1. trigonal trimagnesium dibismuthide, Zn substitutional on Mg (ZnMg), 2d position, fractional coordinates 1/3, 2/3, 0.37, growth conditions that best promote this defect: r2SCAN+rVV10 with HSE06 band edges defect formation energy of the 0 charge state for E_F at the valence band edge 0.19 eV
2. MgAl2SiN4 in I-42m, Mg on Al's site: r2SCAN with HSE06 band edges (remark: further charges may be stable) number of unpaired electrons (q = 0) 1, number of unpaired electrons (q = -1) 0.00
3. K₄(H₂P₂O₇)₂·H₂O in C2/c, no. 15, F substitutional on O (FO), 4e Wyckoff site, (x, y, z) = (0, 0.5, 0.25): DFT-HSE06 transition level ε(+/-) measured from the VBM 4.60 eV, transition level ε(+/-) measured down from the CBM 2.52 eV
4. Zr0.25Hf0.75O2 in P21/c, random alloy: DFT-HSE06 calculated energy gap 5.49 eV
5. germanium, Bi–Ga complex (BiGe–GaGe): DFT-r2SCAN E(d = 4.01 Å) − E(nearest pair) for q = 0 (lowest found) 0.18 eV, E(d = 4.71 Å) − E(nearest pair) for q = 0 (lowest found) 0.21 eV, E(d = 5.68 Å) − E(nearest pair) for q = 0 (lowest found) 0.24 eV
6. 1T-titanium disulphide: r2SCAN+rVV10 mean atomic volume 19.3 Å³ per atom; vs lab value: volume 19.14 Å³/atom (diffraction)
7. BaAl(BO3)F2 in P-62c, (10-12) surface, ending in F (out of OF) over O (out of OF) and F: DFT-r2SCAN specific surface energy 0.74 J/m²
8. Zn₂Rh₇La₃ in R3̄m, no. 166, Rh and Zn on each other's sites, charge: 0: DFT-r2SCAN E_f (close antisite pair) 0.74 eV
9. Sn₂Be₂As₃P in C2, no. 5, (111̄) face, outermost layer P, subsurface BeSn, from the bulk band edges: DFT-HSE06 E_vac − E_VBM 5.40 eV
10. ZrCa₄N₄ in P1̄, no. 2, (22̄1) face, outermost layer ZrCa4N4, subsurface ZrCa4N4: DFT-r2SCAN energy separation of unfilled surface states below the conduction-band bottom 0.84 eV, direction-averaged surface stress (tensile positive) 0.1 N/m
11. NiMg₂O₃ in C2/m, no. 12, (111) face, outermost layer MgNiO₂, subsurface Mg₂O₂: r2SCAN+U specific surface energy 1.83 J/m²
12. HfTiO4 in P-1, Al on Ti's site: DFT-HSE06 (remark: further charges may be stable) transition level ε(+/-) measured from the VBM 1.20 eV, transition level ε(+/-) measured down from the CBM 3.75 eV
13. FeCr2Te4 in C2/m: DFT-r2SCAN calculated energy gap 0.00 eV
14. Bi₂Ge₃Te₆ in R3m, no. 160, (011̄8) face, outermost layer Ge, subsurface Te, Te, Ge, Te and Ge: r2SCAN+rVV10 vacuum work function 4.70 eV
15. Ge2SeS in Pmc21, F on S's site, in the growth that favours it most: r2SCAN+rVV10 with HSE06 band edges defect formation energy of the +1 charge state for E_F at the valence band edge 0.57 eV, defect formation energy of the 0 charge state for E_F at the valence band edge 1.63 eV, defect formation energy of the -1 charge state for E_F at the valence band edge 2.25 eV
16. Y₀.₅La₁.₅O₃ in Ia3̄, no. 206, random alloy: DFT-r2SCAN formation energy from the elements -3.71 eV per atom